Task: estimate the HSE06 result for chalcopyrite magnesium silicon diphosphide (under uniaxial strain of -0.75% in the [001] direction).
Answer: computed minimum direct band gap 1.964 eV
Experimentally, unstrained MgSiP2 (I-42d) has a band gap of 2.2 eV.

Task: estimate the PET-MAD-S 1.6 (machine-learned potential) result for TiHfSi4C6 in Cm.
Answer: G_VRH 93.73 GPa, E_VRH 242.2 GPa, Poisson's ratio (Voigt–Reuss–Hill average) 0.292, polycrystalline P-wave velocity 8.055 km s⁻¹, shear sound speed (polycrystalline) 4.364 km s⁻¹ and Debye temperature (elastic) 641.4 K

Q: What does LDA give for ZnBeSeTe in Pmm2 (under uniaxial strain of +2.4% in the [001] direction)?
A: The computed minimum direct band gap is 1.270 eV.

Task: estimate the N12 result for Na2TlInBr4 in P2/m (+3% uniaxial strain along [100]).
Answer: E(ε) − E(0) 1.199 meV per atom and uniaxial normal stress (compression negative) 0.466 GPa

Q: What does EV93 give for AgYTe2 in C2/m?
A: The computed band gap is 0.8 eV.

Q: What does SevenNet-0 (machine-learned potential) give for MoNbN2 in Pmc21 (remark: without LO-TO splitting)?
A: The highest Γ-point phonon frequency is 540 cm-1.

Q: What does TASK give for B4P3Sb in Amm2?
A: The computed minimum direct band gap is 0.777 eV.

Task: estimate the mTASK result for Ag3SbSe3 in R3c.
Answer: direction-averaged hole mass mh (harmonic mean) 0.459 m_e

Q: What does LDA give for InCd3 in Pm-3m?
A: The lowest q = 0 optical phonon frequency ν_opt (minus sign if imaginary) is 60.24 cm-1.

Task: estimate the HSE06 result for PdKCsI3Cl in Pm.
Answer: volume 44 A^3/atom

Task: estimate the PBEsol result for In3Y in P63/mmc.
Answer: volume 24 A^3/atom
Experimentally, In3Y (Pm-3m) has a volume of 24.33 Å³/atom (diffraction).

Task: estimate the HSEsol result for AgYSi in P63mc.
Answer: computed band gap 0.0 eV